ZrWAlC [P3m1, no. 156], P3m1 ordered phase, 33% dissimilar pairs; GGA-PBEsol; volume 14.7 A^3/atom
zinc blende lead(II) selenide; DFT-LDA; volume 37.6 A^3/atom; vs lab value: PbSe (Fm-3m): volume = 28.45 Å³/atom (120 K, diffraction)
Ag3YBr6 [Fm-3m, no. 225]; r²SCAN; volume 32.9 A^3/atom
WPI [P-6m2, no. 187]; PBE+D3(BJ); volume 19.7 A^3/atom
CdZn4Se5 [I-4m2], -1% uniaxial strain along [001]; MACE-MPA-0 (machine-learned potential); volume 24.9 A^3/atom
MgCd4ZnTe6 [Cm, no. 8], biaxially strained by +0.5% in the (001) plane; GGA-PBE; volume 34.9 A^3/atom
Fe2Pt3Ni3 [Cmmm, no. 65], at 5 GPa; EAM (force field); volume 11.8 A^3/atom
AgCuVO4 [Pnma]; PBE+U; volume 12.6 A^3/atom
ZrSi2O6 [C2, no. 5]; GGA-PBE; volume 16.3 A^3/atom
Cs5AuSb2 [R-3m, no. 166]; GGA-PBE; volume 47.5 A^3/atom
ZrW3TiC5 [R3m], +2.4% biaxial strain in the (0001) plane; GGA-PBEsol; volume 10.9 A^3/atom
Ru2Ge3 [P-4c2, no. 116], biaxially strained by -0.75% in the (001) plane; r²SCAN; volume 15.1 A^3/atom; vs lab value: unstrained Ru2Ge3 (P-4c2): volume = 14.76 Å³/atom (diffraction)
ordered Sn0.25Si0.25Ge0.5 [P3m1, no. 156], P3m1 ordered phase, 17% dissimilar pairs; GFN1-xTB (tight binding); volume 25.6 A^3/atom
ordered W0.5Mo0.5Se2 [P-6m2, no. 187]; GFN1-xTB (tight binding); volume 19.3 A^3/atom
WMoS4 [R3m], +3% uniaxial strain along [1-100]; GFN1-xTB (tight binding); volume 17.5 A^3/atom
CuAlNCl [R3m, no. 160]; GGA-PBE; volume 17.7 A^3/atom
Ge3SiO8 [P2/m]; rigid-ion Morse (force field); volume 9.1 A^3/atom
Hf4ZrS2Se8 [P3m1, no. 156]; PBE+D3(BJ); volume 23.7 A^3/atom
Ga2NP [P3m1, no. 156], [0001] axis strained uniaxially by +1.2%; PET-MAD-S 1.6 (machine-learned potential); volume 15.7 A^3/atom
MnP-type NiSi [Pnma], -1% biaxial strain in the (100) plane; GFN1-xTB (tight binding) (remark: doubtful: it relaxed to a cell whose proportions differ from the given one's by over 8%); volume 13.8 A^3/atom; vs lab value: unstrained NiSi (Pnma): volume = 12.15 Å³/atom (diffraction)
cubic perovskite potassium trifluorozincate [Pm-3m, no. 221], [001] axis strained uniaxially by -2.4%; GGA-PBE; volume 13.9 A^3/atom; vs lab value: unstrained KZnF3 (Pm-3m): volume = 13.29 Å³/atom (diffraction)
SiO2 (silicon dioxide) [P213, no. 198], [110] axis strained uniaxially by +1.2%; PET-OMat-S+D3(BJ) (machine-learned potential); volume 14.1 A^3/atom; vs lab value: unstrained SiO2 (P213): volume = 15.29 Å³/atom (diffraction)
Si2GeO6 [C222, no. 21], biaxially strained by +2% in the (001) plane; GGA-PBE; volume 15.1 A^3/atom
hexagonal copper monoselenide, [0001] axis strained uniaxially by +2%; GGA-PBEsol; volume 19.8 A^3/atom; vs lab value: unstrained CuSe (P63/mmc): volume = 19.31 Å³/atom (diffraction)